Calculated properties

With r2SCAN, we obtain for orthorhombic MnV3O6F2 [Amm2] a maximum atom-resolved spin moment of 3.950 μ_B.
Calculations on orthorhombic Zn4SeTe3 [Pmm2] with HSE06@PBE yield a calculated min. direct gap of 1.966 eV.
Calculations on monoclinic GeSi2O6 [C2] (-2% strain applied along the [001] axis) with LDA yield a calculated band gap E_g of 4.39 eV.
Calculations on monoclinic CdIn2Se2Te2 [C2] (+3% [100] uniaxial strain, lateral dimensions fixed) with HSE06 yield a calculated min. direct gap of 1.343 eV.
Calculations on ZrRu2Nb2N5 [Imm2] with r2SCAN (remark: doubtful: it includes the strain energy of another functional's geometry) yield a ΔH_f of -0.66 eV/atom.
Calculations on a nanosheet of MoSSe with revPBE yield a calculated band gap E_g of 1.70 eV.
Experimentally, LaCN2Cl (P21/m) has a = 5.33, b = 4.03, c = 7.545 Å (single crystal, 293 K, single-crystal X-ray diffraction, on the paper's own axes). With PBEsol, we obtain for monoclinic LaCN2Cl [P2_1/m] a cell parameter a of 5.308 Å, a b-axis length of 3.985 Å, a c of 7.464 Å, a crystal density of 4.589 g/cm^3, a mean nearest-neighbor separation of 1.844 Å and a cell angle beta (conventional cell) of 100.7 deg.
Calculations on cubic CTiO4 [F-43m] with PBE yield an arithmetic mean of the Voigt and Reuss shear moduli of 34.38 GPa, a Hill-averaged Young's modulus of 94.88 GPa, an elastic constant C11 of 161.0 GPa, an elastic constant C12 of 116.9 GPa and an elastic constant C44 of 46.33 GPa.
Calculations on Fe3Rh4In [Pmmm] with PBEsol yield a mean atomic volume of 13.8 Å³/atom.
With PBEsol, we obtain for VO2(B) [C2/m] (-1% uniaxial strain along [100]) a largest O–ligand distance in the first coordination shell of 2.253 Å and an average transverse strain of 0.285 %.
Calculations on trigonal In2O3 [P3_121] (ε_biax = -1% in the (11-20) plane) with r2SCAN+rVV10 (remark: doubtful) yield an orientationally averaged effective hole mass (harmonic average) of 1.966 m₀.
With MACE-MPA-0 (machine-learned potential), we obtain for Ge3N4 [I-43d] (+2.4% uniaxial strain along [110]) a mean atomic volume of 11.9 Å³/atom.
With SevenNet-l3i5 (machine-learned potential), we obtain for cubic IrSn2 [Fm-3m] (external pressure of 1 GPa) a lowest Γ-point phonon frequency excluding acoustic modes (imaginary reported as negative) of 94.95 cm-1.
Experimentally, ZnGeAs2 (I-42d) has a formation enthalpy of -73.2 kJ/mol. Calculations on ZnGeAs2 [R3m] with PBE yield a ΔH_f of -0.10 eV/atom.
With PBE, we obtain for MgZnAl4O8 [F-43m] (-1% uniaxial strain along [001]) a calculated band gap E_g of 4.32 eV.
Calculations on ZrGeSi2O8 [P2/m] with MACE-MPA-0+D3(BJ) (machine-learned potential) yield a ΔH_f of -2.70 eV/atom.